1. TaNb2RuN4 (Pmm2): HSE06 hybrid DFT density of states within about 0.2 eV of the Fermi energy 0.189 states/eV per atom
2. α-CdSO4: HSE06 hybrid DFT theoretical band gap 5.20 eV
3. Ti2WAu (Ama2): DFT (PBEsol) (remark: doubtful: the average over energy may be far from the value at the Fermi level itself, and can even change the other way) density of states within about 0.2 eV of the Fermi energy 0.748 states/eV per atom
4. SiGeS2Se2 (C2/m): rVV10 density of states within about 0.4 eV of the Fermi energy 0.241 states/eV per atom, maximum zone-centre phonon frequency ω_max of the modelled cell 494.2 1/cm
5. ordered WS1.5Te0.5 (P3m1): r²SCAN+rVV10 volume 19.7 Å³/atom
6. Na2ScSbSe4 (P2/m): r2SCAN meta-GGA lowest q = 0 optical phonon frequency ν_opt (minus sign if imaginary) 61.97 1/cm, ε_∞ (isotropic average) 8.305, orientationally averaged refractive index in the long-wavelength limit 2.882
7. CuPt (P4/nmm): PBEsol+SOC theoretical band gap 0.00 eV
8. Rh2LiSi2 (P4/mbm): HSE06 hybrid DFT theoretical band gap 0.00 eV
9. Ti3TaIn2C2 (P3m1): r2SCAN meta-GGA ρ(300 K) 23.5 μΩ-cm
10. ordered Hg0.2Zn0.8Te (P3m1): DD-r²SCANH theoretical minimum direct band gap 1.378 eV
11. MgNa2SnS4 (I-4): vdW-DF3-opt2 (remark: doubtful: it relaxed to a cell whose proportions differ from the given one's by over 8%) E_f -1.09 eV per atom
12. CsLiMnTe2 (I-4m2), +1.6% biaxial strain in the (001) plane: HSEsol (remark: not the ground state; without LO-TO splitting) top zone-centre optical mode 309 1/cm
13. ScRhCuMg (F-43m): DFT (PBEsol) incompressibility 112 GPa
14. Ti3O (R-3c): mBEEF volume 13.5 Å³/atom; vs experiment: Ti3O (P-31c): volume 13.72 Å³/atom (diffraction)
15. PtNi2Cu3 (P-6m2): EAM (force field) (remark: without LO-TO splitting) top zone-centre optical mode 280 1/cm
16. Mo2SSe2Te (Pm), (001) biaxial strain, ε = +2%: LDA (VWN) theoretical band gap 0.68 eV
17. CsRbCa2Sb2 (P4mm): r²SCAN+SOC (remark: doubtful) harmonic average of the effective mass of holes over crystal directions 1.350 mₑ
18. Rb4H2O2BrCl (Pm): DFT (PBEsol) (remark: without LO-TO splitting) top zone-centre optical mode 3648 1/cm
19. ZnTe (F-43m), at 2 GPa: r2SCAN meta-GGA volume 27.5 Å³/atom; vs experiment: ZnTe (F-43m) at ambient pressure: volume 28.22 Å³/atom (diffraction)
20. TaWSe3Te (P3m1), (0001) biaxial strain, ε = +1.5%: HSE06 hybrid DFT theoretical band gap 0.00 eV
21. HfV3P2 (I4mm), (110) biaxial strain, ε = +1.5%: HSE06 hybrid DFT (remark: without LO-TO splitting) top zone-centre optical mode 425 1/cm
22. Rb2K2BeAs2 (R-3m): DFT (PBEsol) volume 35.5 Å³/atom
23. ordered K2Te0.5Se0.5 (P4/mmm): PBEsol+D3(BJ)-ATM G_H 7.79 GPa, Hill-averaged Young's modulus 20.44 GPa, C11 28.11 GPa, C12 13.16 GPa, C13 12.72 GPa
24. MnInAl2 (I4/mmm): SevenNet-0 (machine-learned potential) E_f 0.06 eV per atom
25. InAl3SbAs3 (P3m1), at the lattice parameters of GaAl3SbAs3: DFT (PBEsol) theoretical minimum direct band gap 0.492 eV
26. Ta2Mo3N5 (P-6m2): r2SCAN meta-GGA density of states within about 0.2 eV of the Fermi energy 0.423 states/eV per atom
27. Ta2PtPd (Cmmm): HSEsol density of states within about 0.2 eV of the Fermi energy 0.459 states/eV per atom, average v_F 6.898 10⁵ m/s, G_H 115.8 GPa, Hill-averaged Young's modulus 303.1 GPa, VRH Poisson's ratio 0.308, longitudinal wave speed c_L in a polycrystal 4.874 km/s
28. Na2In3Br2Cl3 (Cm): r²SCAN+SOC E_f -1.31 eV per atom
29. Cu2NiPbO4 (P2/m), at the lattice parameters of Cu2NiSnO4: r2SCAN meta-GGA max. atomic spin moment m_s 1.638 Bohr magnetons
30. Cd2ScGe (P4/mmm): DFT (PBEsol) E_f -0.38 eV per atom
31. Al3NAs2 (I-4m2): GW (G0W0@HSE06) theoretical minimum direct band gap 1.345 eV
32. FeCoNiPt (Pmmm): HSE12s density of states within about 0.4 eV of the Fermi energy 0.272 states/eV per atom, electron spin polarization in an energy window around E_F -31.16 %, max. atomic spin moment m_s 3.652 Bohr magnetons